compound; symmetry; method; mean atomic volume [Å³/atom]; measured
C10H16N2S2; C2/c, no. 15; r2SCAN+rVV10; 8.8; -
AuSc2N; Cmcm, no. 63; r2SCAN; 15.5; -
SnRbSe2S; P-1, no. 2; r2SCAN+rVV10; 30.1; -
K3CaMn2Br9; P-3m1; r2SCAN+U+rVV10; 31.6; -
GaSc3S2; Immm, no. 71; r2SCAN; 18.8; -
In2AuPdLa; P4/nmm, no. 129; r2SCAN; 23.6; -
Hg4CaF10; I4/m, no. 87; r2SCAN; 14.1; -
RbLi6B2O6F; Pnma, no. 62; r2SCAN; 10.7; volume = 10.66 Å³/atom (296 K, diffraction)
Tl2CeGeSe4; P2/m; r2SCAN+rVV10; 28.1; -
V2Bi4O11; P2/c, no. 13; r2SCAN; 14.4; -
TiRh2Na2O6; C2/m, no. 12; r2SCAN; 11.6; -
Zr4Mg3; I4/mmm, no. 139; r2SCAN; 23.1; -